Calculated properties

Task: estimate the GLLB-SC result for RbAlSiO₄ (P6₃, No. 173) (-3% strain applied along the [112̄0] axis).
Answer: computed smallest direct gap 8.643 eV

Task: estimate the WC+SOC result for B1 NbC.
Answer: computed band gap 0.0 eV
Experimentally, NbC (Fm-3m) has a band gap of 0 eV (a metal, no gap).

Task: estimate the AM05 result for Cu₃GaN (Pm3̄m, No. 221).
Answer: energy of formation 0.2 eV/atom

Q: What does PW91 give for SnSi₂ (Fm3̄m, No. 225)?
A: The density of states within about 0.2 eV of the Fermi level is 0.605 states/eV per atom, the mean Fermi velocity is 10.47 10⁵ m/s and the energy relative to the P-3m1 structure is 551.4 meV/atom.

Task: estimate the LDA result for Sn₂Re₂S₇Se (P3m1, No. 156) (remark: doubtful: it includes the strain energy of another functional's geometry).
Answer: energy of formation -0.3 eV/atom

Q: What does LDA give for an atomically thin sheet of FeGaO₂Br₂?
A: The largest spin moment on one atom is 3.798 μB.

Q: What does SCAN give for BaSrTi₂O₆ (Fm3̄m, No. 225) (remark: doubtful: it includes the strain energy of another functional's geometry)?
A: The energy relative to the P4/mmm structure is 6.59 meV/atom.

Task: estimate the PBE+D3(BJ) result for LiOH (P4/nmm, No. 129).
Answer: volume 8 Å³/atom
Experimentally, it has a volume of 9.08 Å³/atom (diffraction).

Task: estimate the MACE-MPA-0 (machine-learned potential) result for InGa₃O₆ (R3̄, No. 148) (R3̄ ordering, 12% unlike pairs).
Answer: energy relative to the R3 order 2.782 meV/atom

Q: What does MACE-MPA-0 (machine-learned potential) give for HgZnSiSe₂S₂ (P4̄, No. 81) (biaxially strained by +3% in the (110) plane)?
A: The volume is 26 Å³/atom.

Q: What does revPBE give for Mg2CdZn3O6 (Pmmm) (-1.6% biaxial strain in the (001) plane)?
A: The computed smallest direct gap is 1.667 eV.

Q: What does PBE+D3(BJ) give for NbReS₄ (P6̄m2, No. 187)?
A: The energy of formation is -0.8 eV/atom.

Task: estimate the MACE-MPA-0 (machine-learned potential) result for TaMnCoAl (F4̄3m, No. 216) (-0.75% strain applied along the [110] axis).
Answer: energy relative to the unstrained cell 0.625 meV/atom and uniaxial stress, positive in tension -2.037 GPa

Task: estimate the PBE result for CaCuF₃ (P2/m, No. 10).
Answer: volume 18 Å³/atom

Q: What does HSE06 give for a sheet of WS2 (-2% biaxial strain in its plane)?
A: The electron affinity is 3.5 eV.

Task: estimate the PBE result for Ca6NiAu7 (R-3).
Answer: energy of formation -0.7 eV/atom